Within PBE+D3(BJ), VAsBr (P3m1) is found to have a total magnetic moment per atom of 0.24 μB per atom.
Within r²SCAN, TiCoBi (F-43m) (on the lattice of ZrCoBi) (remark: doubtful) is found to have a m_e* of 1.22 m0.
Within r²SCAN, L21 FeNi2Si is found to have a volume of 11.0 A^3/atom.
Within HSE, BN (F-43m) (+3% uniaxial strain along [111]) is found to have a computed minimum direct band gap of 9.602 eV. As measured, BN (hexagonal (h-BN), P63/mmc) has a smallest direct gap of 6.4 eV (film, 300 K, photocurrent spectroscopy).
Sr3GeS (P3m1) was studied in MACE-MPA-0 (machine-learned potential), where its wavenumber of the lowest-lying optical phonon at the Brillouin zone centre (negative if imaginary) equals 39.00 cm-1.
Within PBEsol0, Sn2Ge2STe3 (Cm) (-1% biaxial strain in the (010) plane) is found to have a computed minimum direct band gap of 1.325 eV.
Zn5MgTe6 (Cm) was studied in GGA-PBE, where its computed minimum direct band gap equals 1.154 eV.
Within GGA-PBE, LiSr3IrO6 (R-3c) is found to have a total magnetic moment per atom of 0.18 μB per atom.